Calculations on ordered Ta0.25Nb0.75 (P4/nmm) with HSE yield a calculated band gap of 0.00 eV.
Calculations on Rb2InBiI6 (R3) (at 2 GPa) with HSE (remark: without LO-TO splitting) yield a top optical phonon of 126 cm-1.
With GGA-PBEsol, we obtain for ordered Si0.5Ge2.5P4 (Cc) an energy of formation of 0.12 eV/atom.
Calculations on FeCo5 (P-62m) with MACE-MPA-0 (machine-learned potential) yield a highest zone-centre vibration of the computed cell of 229.7 cm⁻¹ and an energy of mixing from Co and Fe in the P63/mmc structure of -5.610 meV/atom.
With r²SCAN, we obtain for ordered Mg0.5Zn0.5Se0.5Te0.5 (R3m) (+1.6% biaxial strain in the (0001) plane) a volume of 28.1 Å³/atom.
Calculations on TiRuIrAl (F-43m) with r²SCAN yield a volume of 13.9 Å³/atom.
With r²SCAN, we obtain for cubic zinc selenide a mean lattice thermal conductivity at 300 K of 20.38 W/(m K) and a mean lattice thermal conductivity at 300 K with a single isotope of each element of 21.63 W/(m K). When it is measured, the thermal conductivity is 19 W/(m K) (300 K).
With GGA-PBEsol, we obtain for RbBiSeTe (R3m) (remark: doubtful) a hole mass (harmonic mean over directions) of 1.104 m_e.
Calculations on ordered Mg0.5Cd0.5O (R-3m) with PBEsol+D3(BJ) yield an energy of formation of -1.97 eV/atom.
With GGA-PBEsol, we obtain for nickel germanide (P63/mmc) (on the lattice of NiSn) a calculated band gap of 0.00 eV.
With GGA-PBEsol, we obtain for AuCuInGaTe4 (I-4) (remark: without LO-TO splitting) a top optical phonon of 199 cm-1.
Calculations on delafossite LaCuO2 (R-3m) (+1.2% biaxial strain in the (0001) plane) with rev-vdW-DF2 (remark: without LO-TO splitting) yield a top optical phonon of 625 cm-1. In the lab, unstrained LaCuO2 (3-layer polytype, R-3m) shows a highest zone-centre phonon of 652 cm⁻¹ (powder, Raman).